Crystal; Space group; Theory; Remark; V/N [A^3/atom]; expt.
Ag₂NbAsO₆; R32; MACE-MPA-0 (machine-learned potential); doubtful: it relaxed to a cell whose proportions differ from the given one's by over 8%; 15.7; -
IrNiCuAl₃; P4mm; DFT-PBE; -; 13.1; -
Eu₃Zn₆As₅P; P31m; DFT-PBEsol; -; 20.4; -
delafossite CuGaO₂; -; CHGNet 0.3.0 (machine-learned potential); -; 11.4; volume 11.32 Å³/atom (diffraction)
WMo₃Se₃S₃Te₂; Pm; optB88-vdW; -; 21.7; -
W₃Mo₄; C2/m; DFT-PBEsol; -; 15.5; -
Bi3SbSeTe5; Cm; DFT-PBEsol; -; 32.2; -
TiVMnFe; P4mm; DFT-PBEsol; -; 11.9; -
chalcopyrite ZnGeAs₂; -; PET-OMAD-S+D3(BJ) (machine-learned potential); -; 21.7; volume 22.40 Å³/atom (diffraction)
CdAs; Pbca; PET-OMAD-S (machine-learned potential); -; 23.3; -
SrPbTi₂O₆; I4̄2m; DFT (LDA); -; 11.6; -
Sn₂SbS₂I₃; Cmc2₁; rev-vdW-DF2; -; 31.9; -
NbP; I4₁md; DFT-PBE; -; 16.0; -
In5N2P2As; I-4m2; DFT-PBEsol; -; 21.5; -
Hf₂SnGeSi₂N₈; Pm; MACE-MPA-0 (machine-learned potential); -; 13.7; -
YSc5N6; C2/m; DFT-PBE; -; 12.1; -
diamond cubic Si; Fd-3m; WC; -; 20.4; volume 20.02 Å³/atom (298 K, diffraction)
ZrCo₆Ge₆; P6/mmm; SevenNet-l3i5 (machine-learned potential); -; 13.3; volume 13.32 Å³/atom (diffraction)
InGaSSe; R3m; PBE+D3(BJ); -; 25.2; -
NaSn₂; Fmmm; DFT-PBEsol; -; 26.9; NaSn2 (C2/m): volume 28.91 Å³/atom (150 K, diffraction)
MgSnZn₆O₈; Cm; DFT-PBEsol; -; 12.5; -
BiSbTe4; C2/m; DFT-PBEsol; -; 31.4; -
Bi₂Sb₂S₃Te₃; Cm; PBE+D3(BJ); -; 28.3; -
HfSTe; P3m1; rev-vdW-DF2; -; 26.4; -
Au₂SO₄; Fddd; r2SCAN+D3(BJ); -; 16.1; -
BaSrF₂I₂; P2₁/m; DFT-PBEsol; -; 34.4; -
CuFeCl4; C2/m; rev-vdW-DF2; -; 20.8; -
CdSb; Pbca; DFT-r2SCAN; -; 29.4; volume 28.46 Å³/atom (diffraction)
Ta₃Nb; Fm3̄m; DFT-PBEsol; -; 17.6; -
Hf₂InC MAX phase; P6₃/mmc; DFT-PBE; -; 17.8; -
PtCu₂; I4/mmm; PET-OMat-S (machine-learned potential); -; 13.1; -
Cd₅S₂Se₂Te; I4̄m2; Stillinger-Weber (force field); -; 27.6; -